Simulation summary

| crystal | symmetry | system | functional | remark | result | experiment |
|---|---|---|---|---|---|---|
| AuAlTi2O6 | Pmm2 | - | DFT (PBEsol) | doubtful | harmonic average of the effective mass of holes over crystal directions 6.546 m₀ | - |
| InAlO3 | R-3c | - | r2SCAN meta-GGA | - | harmonic average of the effective mass of holes over crystal directions 6.223 m₀ | - |
| permingeatite (Cu3SbSe4) | - | biaxially strained by +1% in the (001) plane | DFT (PBEsol) | - | a 5.689 Å; lattice parameter c 11.04 Å; mass per unit volume 5.840 g/cc; avg. NN distance rNN 2.413 Å; shortest Se–neighbor distance in the first coordination shell 2.381 Å; largest Se–ligand distance in the first coordination shell 2.631 Å | unstrained Cu3SbSe4 (I-42m): a = 5.658, c = 11.258 Å (polycrystal, XRD), density 6 g/cm³ (298 K, pycnometric) |
| Rb2KCrF6 | Fm-3m | - | DFT-LDA | - | maximum local spin moment 2.934 Bohr magnetons | - |
| In3P2As | Cm | ordered, space group Cm, 39% unlike pairs | PBEsol+D3 | - | energy difference ΔE with respect to the Cm arrangement having 50% dissimilar-atom pairs 1.737 meV/atom | - |
| Ce2BiO2 | I4/mmm | biaxially strained by +1.5% in the (100) plane | DFT (PBE) | - | density of states N(E) averaged over approximately EF ± 0.2 eV 0.186 states/eV per atom; spin polarization near EF 4.53 %; maximum local spin moment 1.029 Bohr magnetons | - |
| Cs2Al2Br3Cl3 | Fmm2 | on the lattice of Cs2Tl2Br3Cl3 | DFT-LDA | doubtful: a control may not isolate what it is meant to, or may not be quite as described | harmonic average of the effective mass of holes over crystal directions 1.042 m₀ | - |
| Er6Co2In | Immm | - | DFT (PBE) | - | a 9.329 Å; b-axis lattice constant 9.507 Å; lattice parameter c 9.902 Å | - |
| ordered KTa0.5Nb0.5O3 | R3m | at a pressure of 6 GPa | GLLB-SC | doubtful | harmonic average of the effective mass of holes over crystal directions 1.676 m₀ | - |
| CdMn3Te4 | P-3m1 | at a pressure of 1.5 GPa | DFT (PBE) | - | maximum local spin moment 3.952 Bohr magnetons | - |
| HfSnO4 | Pnc2 | - | DFT (PBEsol) | - | formation enthalpy -2.69 eV per atom | - |
| NiTlFeO4 | Pnma | - | PBE+U | - | formation enthalpy -1.24 eV per atom | - |
| KScTi2O6 | P4/mmm | - | SevenNet-l3i5 (machine-learned potential) | - | atomic volume 11.6 Å³/atom | - |
| NaMnAs | P4/nmm | - | HSEsol | - | calculated electronic band gap 1.51 eV | - |
| Ge2N2O | Cmc21 | - | DFT (PBEsol) | - | harmonic average of the effective mass of holes over crystal directions 1.469 m₀ | - |
| rock-salt ScN | Fm-3m | biaxially strained by +1% in the (111) plane | DFT (PBE) | - | a 4.542 Å; mass per unit volume 4.180 g/cc; avg. NN distance rNN 2.271 Å; shortest N–neighbor distance in the first coordination shell 2.271 Å; largest N–ligand distance in the first coordination shell 2.271 Å; ε⊥ (normal to the (111) plane) -0.415 % | unstrained ScN (Fm-3m): a = 4.509 Å (diffraction), density 4.2 g/cm³ |
| AlSc4N5 | I4/m | - | DFT (PBEsol) | - | elastic stiffness c33 408.0 GPa; elastic stiffness c44 175.1 GPa; Poisson's ratio (Voigt–Reuss–Hill average) 0.203; longitudinal sound velocity vl (polycrystalline) 10.02 km s⁻¹; transverse elastic wave velocity in the polycrystal 6.119 km s⁻¹; Debye temperature from elastic wave velocities 913.3 K | - |
| NaBa2Ta3O10 | P4/mmm | - | DFT (PBE) | - | calculated electronic band gap 2.20 eV | - |
| MgAl2O4 | R3m | - | DFT (PBE) | - | calculated electronic band gap 4.40 eV | - |
| In3Ag5O4 | C2/m | - | r2SCAN+rVV10 | - | density of states N(E) averaged over approximately EF ± 0.4 eV 0.201 states/eV per atom | - |
| Ni3Al | Fm-3m | at a pressure of 12 GPa | DFT (PBEsol) | - | atomic volume 10.4 Å³/atom | - |
| Cs2AuPI6 | P4/mmm | - | MACE-MPA-0 (machine-learned potential) | without LO-TO splitting | highest optical phonon frequency at Γ 131 cm⁻¹ | - |
| CsBaClBr2 | P4/mmm | - | DFT-LDA | - | calculated minimum direct energy gap 4.111 eV | - |
| YSc2InN4 | I-4m2 | -1% biaxial strain in the (001) plane | DFT (PBE) | - | atomic volume 12.6 Å³/atom | - |